Computed values

MnAlSn (Pnma) / HSE06 hybrid DFT / computed smallest direct gap: 1.909 eV
Ag2ZnSnS4 (Pc) / DD-PBE0 / computed smallest direct gap: 1.753 eV
ordered Mg0.2Cd0.8O (I-4), [001] axis strained by -2.25%, remaining dimensions unchanged / DFT (PBEsol) / computed smallest direct gap: 0.234 eV
TiS2 (R-3m), on the lattice of HfS2 / DFT-LDA / computed smallest direct gap: 0.373 eV
LiBaBO3 (C2/m) / HSE06 hybrid DFT / computed smallest direct gap: 5.809 eV / hole mass (harmonic mean over directions): 3.118 m_e
ordered Sc0.5In0.25Al0.25N (P2/m), +1.2% axial strain in the [100] direction / GW (G₀W₀@r²SCAN) / computed smallest direct gap: 2.794 eV
ordered LiCl0.75Br0.25 (Pm-3m), (001) in-plane biaxial strain of +2.4%, no out-of-plane cell relaxation / DSH+SOC / computed smallest direct gap: 8.685 eV
PbHfO3 (R3m), at 15 GPa / SCAN / computed smallest direct gap: 3.207 eV; vs observed: PbHfO3 (perovskite, Pbam) at ambient pressure: band gap 3.4 eV (optical measurement)